{"formula": "CoNiB2", "sg": "P4/mmm", "xc": "PET-OMat-S (machine-learned potential)", "compression modulus [GPa]": 288}
{"formula": "VW2MoS8", "sg": "P-6m2", "xc": "PBE+D3(BJ)", "volume per atom [Å3/atom]": 17.1}
{"formula": "Sr2TiNbO6", "sg": "P4/mmm", "xc": "DFT (PBE)", "formation energy [eV/atom]": -3.01}
{"formula": "Fe5Co2Pt2Ni", "sg": "P4/mmm", "xc": "WC", "magnetic moment [μB per atom]": 1.80}
{"formula": "HfTa3C4", "sg": "Pmmm", "xc": "DFT (r2SCAN)", "remark": "doubtful: it includes the strain energy of another functional's geometry", "formation energy [eV/atom]": -0.86}
{"formula": "B2 ScAl", "sg": "Pm-3m", "case": "+1.2% biaxial strain in the (001) plane", "xc": "DFT (PBE)", "volume per atom [Å3/atom]": 19.4}
{"formula": "CrB-type CaSi", "case": "external pressure of 8 GPa", "xc": "DFT (r2SCAN)", "computed bandgap [eV]": 0.00}
{"formula": "Nb2S2SeTe", "sg": "P3m1", "case": "in the unit cell of Mo2S2SeTe", "xc": "DFT (LDA)", "electronic DOS in a window of about ±0.2 eV centered on the Fermi energy [states/eV per atom]": 1.093}
{"formula": "1T-HfSe2", "case": "(0001)-plane biaxial strain: +0.8%", "xc": "B3PW91", "computed smallest direct gap [eV]": 2.566, "measured": "unstrained HfSe2 (1T, P-3m1): smallest direct gap 2.02 eV (reflectivity)"}
{"formula": "SnGeS4", "sg": "I-4", "case": "uniaxial strain ∥ [100]: +2.4%", "xc": "mBJ", "remark": "doubtful", "hole effective mass (harmonic mean over directions) [m₀]": 0.877}
{"formula": "Ge3Si3N8", "sg": "Pm", "case": "+1.5% biaxial strain in the (001) plane", "xc": "DFT (r2SCAN)", "volume per atom [Å3/atom]": 11.6}
{"formula": "Hf4ZrN5", "sg": "Immm", "case": "+0.5% biaxial strain in the (001) plane", "xc": "DFT (r2SCAN)", "lattice constant a [angstrom]": 3.215, "lattice constant b [angstrom]": 4.550, "cell length c [angstrom]": 15.96, "ρ [g/cm3]": 12.45, "mean distance to the closest neighbouring atom [angstrom]": 2.247, "shortest Hf–neighbor distance in the first coordination shell [angstrom]": 2.223}
{"formula": "Cs2LiInCl6", "sg": "R-3m", "case": "(0001)-plane biaxial strain: -0.8%", "xc": "HSE06@PBE", "computed bandgap [eV]": 4.74}
{"formula": "Na2TaSbO6", "sg": "R-3", "case": "external pressure of 9 GPa", "xc": "HSE06@PBE", "computed bandgap [eV]": 4.99}
{"formula": "Co3Pt2Ni2", "sg": "I4/mmm", "xc": "DFT (PBE)", "electronic DOS in a window of about ±0.2 eV centered on the Fermi energy [states/eV per atom]": 1.293, "spin polarisation in the vicinity of the Fermi level [%]": -69.99, "largest on-site spin moment [μB]": 1.794}
{"formula": "W2NbC3", "sg": "P-3m1", "xc": "DFT (PBEsol)", "remark": "doubtful: it includes the strain energy of another functional's geometry", "formation energy [eV/atom]": -0.09}